Crystal, Space group, Case, observed, Method, Remark, Result
CrB, Cmcm, +1% uniaxial strain along [010], -, PBEsol, without LO-TO splitting, highest zone-center phonon 841 cm⁻¹
Li₄H₄SeSO₁₀, P1, -, -, PBEsol+D3(BJ), -, calculated band gap 4.25 eV
L12 Ag3Au, Pm-3m, on the lattice of Ag3In, -, PBEsol, -, bulk modulus 91 GPa
LaBi2FeO6, R3, at 20 GPa, -, PBEsol, -, magnetic moment 0.50 μB per atom
Ag₅F₃I₂, Immm, -, -, MACE-MPA-0+D3(BJ) (machine-learned potential), -, volume 19.4 Å³ per atom
SnPN₃, Amm2, -, -, r2SCAN, -, volume 13.7 Å³ per atom
Cu2In2SnSb, P-4m2, -, -, PBEsol, -, formation energy 0.00 eV per atom
ScNbO4, P-4m2, -, "ScNbO4 (P2/c): optical gap 4.8 eV (from a fit with excitons, not a Tauc plot, at room temperature, by diffuse reflectance, on a powder)", HSE06+D3(BJ), -, calculated band gap 3.33 eV